{"compound": "magnesium tetraborate", "space_group": "Cmcm, No. 63", "system": "calculated at 600 K", "method": "r²SCAN", "frequency below which heat is carried in 100 nm grains (50%) [cm-1]": 171, "frequency below which heat is carried in 100 nm grains (90%) [cm-1]": 531}
{"compound": "SrMg2BiSb", "space_group": "P3m1", "method": "r²SCAN", "powder d [pm/V]": 9.26, "largest d with pump and harmonic polarised alike [pm/V]": 17.6, "Miller ratio [pm/V]": 0.016}
{"compound": "B2 rhodium aluminide", "method": "HSE06 + spin-orbit coupling", "undoped carriers of each sign (300 K) [per cm³]": 3.8e+21, "undoped carriers of each sign (600 K) [per cm³]": 3.8e+21, "undoped carriers of each sign (900 K) [per cm³]": 3.8e+21}
{"compound": "vanadium dioxyfluoride", "space_group": "Pnma, No. 62", "method": "r2SCAN+rVV10", "vibrational free energy (50 K) [meV/atom]": 75, "vibrational free energy (100 K) [meV/atom]": 73, "vibrational free energy (200 K) [meV/atom]": 64, "vibrational free energy (298 K) [meV/atom]": 47, "vibrational free energy (600 K) [meV/atom]": -38, "vibrational free energy (1000 K) [meV/atom]": -204}
{"compound": "Ag₂HgGeTe₂S₂", "space_group": "Fmm2, No. 42", "method": "r2SCAN + spin-orbit coupling", "remark": "The undoped crystal's own electrons and holes change the coefficient by 10 μV/K or more up to 10¹⁹ per cm³ at 300 K, up to 10²⁰ at 600 K and up to 10²⁰ at 900 K, and the second set's often at heavier doping and lower temperature too. Those values, of which some even have their sign reversed, hang on the overlap, and on giving electrons and holes the same relaxation time. r2SCAN can close a real gap. HSE06 gives these bands a gap of 0.43 eV", "undoped conductivity over relaxation time (300 K) [×10¹⁸ per Ω m s]": 0.75, "undoped conductivity over relaxation time (600 K) [×10¹⁸ per Ω m s]": 2.2, "undoped conductivity over relaxation time (900 K) [×10¹⁸ per Ω m s]": 4.8}
{"compound": "Lu₃BC₃", "space_group": "Cmcm, No. 63", "system": "electron transport", "method": "HSE06 + spin-orbit coupling", "Seebeck coefficient at 300 K (doping 1e+18 per cm³) [μV/K]": 9, "Seebeck coefficient at 300 K (doping 1e+19 per cm³) [μV/K]": 9, "Seebeck coefficient at 300 K (doping 1e+20 per cm³) [μV/K]": 9, "Seebeck coefficient at 300 K (doping 1e+21 per cm³) [μV/K]": -17}
{"compound": "Rb₂Al₂Sb₃", "space_group": "C2/m, No. 12", "system": "calculated at 300 K", "method": "r2SCAN+rVV10", "median free path (heat carriers) [nm]": 6.3, "median speed (heat carriers) [km/s]": 1.4, "median lifetime (heat carriers) [ps]": 4.5}
{"compound": "rock-salt strontium telluride", "space_group": "Fm3̄m, No. 225", "system": "valence-band holes", "method": "r2SCAN + spin-orbit coupling", "Seebeck coefficient at 600 K (doping 1e+18 per cm³) [μV/K]": 558, "Seebeck coefficient at 600 K (doping 1e+19 per cm³) [μV/K]": 361, "Seebeck coefficient at 600 K (doping 1e+20 per cm³) [μV/K]": 177, "Seebeck coefficient at 600 K (doping 1e+21 per cm³) [μV/K]": 58}
{"compound": "BaP₄Te₂", "space_group": "Pnma, No. 62", "method": "r2SCAN+rVV10", "mean phonon frequency (Ba) [cm-1]": 73, "mean phonon frequency (P) [cm-1]": 301, "mean phonon frequency (Te) [cm-1]": 87}
{"compound": "Cu₂InAlSe₄", "space_group": "I4̄2m, No. 121", "method": "r²SCAN", "rms displacement at 298 K (Cu, c) [Å]": 0.140, "rms displacement at 298 K (Cu, perpendicular to c) [Å]": 0.133, "rms displacement at 298 K (In, c) [Å]": 0.111, "rms displacement at 298 K (In, perpendicular to c) [Å]": 0.106, "rms displacement at 298 K (Al, c) [Å]": 0.099, "rms displacement at 298 K (Al, perpendicular to c) [Å]": 0.099}
{"compound": "tetragonal tin monophosphide", "experiment": "SnP (Fm-3m): superconducting temperature = 2.8 K", "method": "PBEsol + spin-orbit coupling", "electron phonon coupling lambda": 0.36, "three lowest branches share of lambda [%]": 46, "superconducting temperature [K]": 0.11, "superconducting temperature anisotropic [K]": 0.15, "superconducting temperature by McMillan's formula [K]": 0.14, "superconducting temperature by Allen and Dynes formula [K]": 0.14}
{"compound": "YAgHfS₄", "space_group": "Imma, No. 74", "method": "r²SCAN", "static permittivity": 18.3}
{"compound": "BaPdRhO₆", "space_group": "P312, No. 149", "system": "calculated at 600 K", "method": "r²SCAN", "lattice thermal conductivity (a) [W/(m K)]": 3.4, "lattice thermal conductivity (b) [W/(m K)]": 3.4, "lattice thermal conductivity (c) [W/(m K)]": 1.4}
{"compound": "SrLaZnRuO₆", "space_group": "Pc, No. 7", "method": "HSE06", "electronic permittivity": 5.31, "refractive index": 2.31, "birefringence": 0.024, "reflectance below the gap": 0.156, "electronic polarisability [Å³ per formula unit]": 17.4}
{"compound": "Pb2CdUO6", "space_group": "P21/c", "system": "electrons", "method": "HSE06 + spin-orbit coupling", "remark": "The electrons are so heavy that they may hop rather than move in bands, which the calculation assumes", "Seebeck coefficient at 900 K (doping 1e+18 per cm³) [μV/K]": -818, "Seebeck coefficient at 900 K (doping 1e+19 per cm³) [μV/K]": -619, "Seebeck coefficient at 900 K (doping 1e+20 per cm³) [μV/K]": -421, "Seebeck coefficient at 900 K (doping 1e+21 per cm³) [μV/K]": -218}
{"compound": "lithium scandate", "space_group": "I4₁/amd, No. 141", "method": "r²SCAN", "rms displacement along one axis at 0 K (Li) [Å]": 0.097, "rms displacement along one axis at 0 K (Sc) [Å]": 0.039, "rms displacement along one axis at 0 K (O) [Å]": 0.055}